{"formula": "AgBC4N4", "sg": "P-43m, no. 215", "xc": "LDA", "atomic volume [Å^3/atom]": 18.0}
{"formula": "hcp Cu", "sg": "P63/mmc", "measured": "Cu (Fm-3m): volume 11.50 Å³/atom (diffraction)", "xc": "r2SCAN", "atomic volume [Å^3/atom]": 11.5}
{"formula": "V6IrRh3", "sg": "Amm2, no. 38", "xc": "PBEsol", "atomic volume [Å^3/atom]": 13.2}
{"formula": "Pd4Ni4Pt", "sg": "I4/mmm, no. 139", "xc": "HSE06", "atomic volume [Å^3/atom]": 13.7}
{"formula": "FeSi4As2P2", "sg": "P1", "xc": "PBEsol", "atomic volume [Å^3/atom]": 16.6}
{"formula": "NaZnHgGaO4", "sg": "I-4, no. 82", "xc": "PBEsol", "atomic volume [Å^3/atom]": 13.6}
{"formula": "PtFe5", "sg": "P-1", "xc": "HSE06", "atomic volume [Å^3/atom]": 12.9}
{"formula": "PtTeCl2", "sg": "P-1", "xc": "SCAN+rVV10", "atomic volume [Å^3/atom]": 23.9}
{"formula": "Ca4Fe4P4CN3", "sg": "I4mm, no. 107", "xc": "r²SCAN+rVV10", "atomic volume [Å^3/atom]": 13.4}
{"formula": "Ag4ZnIn2", "sg": "C2/m", "xc": "r2SCAN", "atomic volume [Å^3/atom]": 19.3}
{"formula": "ScSbO4", "sg": "P21/c, no. 14", "xc": "r²SCAN+D3(BJ)", "atomic volume [Å^3/atom]": 11.7}
{"formula": "TlBO3", "sg": "R-3c, no. 167", "xc": "PBEsol", "atomic volume [Å^3/atom]": 11.5}